Computed values

DFT (PBEsol) gives TiO2 in Fd-3m an arithmetic mean of the Voigt and Reuss shear moduli of 16.68 GPa, a VRH-averaged elastic modulus E of 47.31 GPa, a Poisson's ratio from the Hill-averaged bulk and shear moduli of 0.418, an isotropic aggregate V_P of 8.054 km s⁻¹, a polycrystalline transverse sound velocity of 3.021 km s⁻¹ and an elastic-constant Debye temperature T_D of 352.9 K. Experimentally, TiO2 (P42/mnm) has a shear modulus of 111.6 GPa (Hill average of measured elastic constants) and a longitudinal speed of sound of 9.26 km/s (Voigt-Reuss-Hill average of measured elastic constants). Experimentally, TiO2 (phase not stated) has a Debye temperature of 760 K (calorimetric, low-temperature limit). Experimentally, TiO2 (rutile, P42/mnm) has a Young's modulus of 283 GPa (ceramic), a Poisson's ratio of 0.28 and a transverse speed of sound of 5400 m/s (average value). DFT (PBEsol) gives SnSi2 in Imma (fixed GeSi2 cell) an arithmetic mean of the Voigt and Reuss shear moduli of 29.84 GPa and a VRH-averaged elastic modulus E of 83.02 GPa. SevenNet-l3i5+D3(BJ) (machine-learned potential) predicts that MgCd3Zn2Te6 in P3m1 has an arithmetic mean of the Voigt and Reuss shear moduli of 12.15 GPa, a VRH-averaged elastic modulus E of 33.18 GPa, an elastic stiffness c11 of 56.00 GPa, an elastic stiffness c12 of 35.54 GPa, an elastic stiffness c13 of 27.87 GPa and an elastic stiffness c33 of 76.18 GPa. PET-MAD-S 1.6 (machine-learned potential) gives Ta2Nb2AsP3 in Cm an arithmetic mean of the Voigt and Reuss shear moduli of 100.9 GPa and a VRH-averaged elastic modulus E of 252.4 GPa. DFT (r2SCAN) predicts that HfZrSi2O8 in I-4m2 has an arithmetic mean of the Voigt and Reuss shear moduli of 110.5 GPa, a VRH-averaged elastic modulus E of 286.1 GPa, an elastic stiffness c11 of 432.7 GPa, an elastic stiffness c12 of 67.56 GPa and an elastic stiffness c13 of 155.1 GPa. MACE-MPA-0 (machine-learned potential) gives Re2Cr in P-3m1 an arithmetic mean of the Voigt and Reuss shear moduli of 63.80 GPa, a VRH-averaged elastic modulus E of 175.5 GPa, an elastic stiffness c11 of 350.1 GPa, an elastic stiffness c12 of 196.7 GPa, an elastic stiffness c13 of 162.4 GPa and an elastic stiffness c33 of 370.1 GPa. MACE-MPA-0 (machine-learned potential) predicts that Nb2CuCo in P4/mmm has an arithmetic mean of the Voigt and Reuss shear moduli of 47.63 GPa, a VRH-averaged elastic modulus E of 130.0 GPa, a highest zone-center phonon frequency of the computed cell of 189.2 cm-1, a Poisson's ratio from the Hill-averaged bulk and shear moduli of 0.364, an isotropic aggregate V_P of 5.078 km s⁻¹ and a polycrystalline transverse sound velocity of 2.345 km s⁻¹. DFT (PBE) gives 3C-SiC in F-43m an arithmetic mean of the Voigt and Reuss shear moduli of 184.9 GPa, a VRH-averaged elastic modulus E of 430.5 GPa, an elastic stiffness c11 of 383.0 GPa, an elastic stiffness c12 of 128.9 GPa and an elastic stiffness c44 of 237.8 GPa. In the lab, it shows a shear modulus of 192 GPa (zinc blende (3C, beta), quoted earlier experiment), a Young's modulus of 414 GPa (polycrystal, chemically vapor deposited, fully dense), a C11 of 390 GPa (cubic), a C12 of 142 GPa (β, single crystal, 298 K) and a C44 of 256 GPa (β, single crystal, 298 K).